Compound & Space group & experiment & Theory & Result \\
\hline
Mg₂InSbN₄ & Pmn2₁, orthorhombic & - & r2SCAN+rVV10 & volume 14 Å³/atom \\
KSbP₂S₆ & P2₁, monoclinic & - & r²SCAN & net magnetization 0.0 μ_B/atom \\
AgCuMgSiTe₄ & I4̄, tetragonal & - & r2SCAN+rVV10 & calculated bandgap energy 1.0 eV \\
spinel Si₃N₄ & - & Si3N4 (P63/m): volume 10.39 Å³/atom (200 K, diffraction) & HSE & volume 8 Å³/atom \\